With r2SCAN, we obtain for CaCuSScTe2 (Cmcm) an average volume per atom of 24 Å³/atom.
Calculations on Ag3Te4V (P-43m) with r2SCAN+rVV10 yield a B_0 of 22 GPa.
With r2SCAN+rVV10, we obtain for BaBr8CeNa2 (P2/m) an average Bader charge of Na of 0.88 e, an average Bader charge of Ba of 1.57 e, an average Bader charge of Ce of 2.06 e and an average Bader charge of Br of -0.68 e.
In the lab, Fe0.25Pt0.75 (alloy, Fm-3m) shows a saturation moment per atom of 0.94 μB (4.2 K, magnetization). Calculations on FePt3 (Cmmm) with r2SCAN yield a magnetisation μ_0M of 0.88 T and a P(E_F) of -39 %.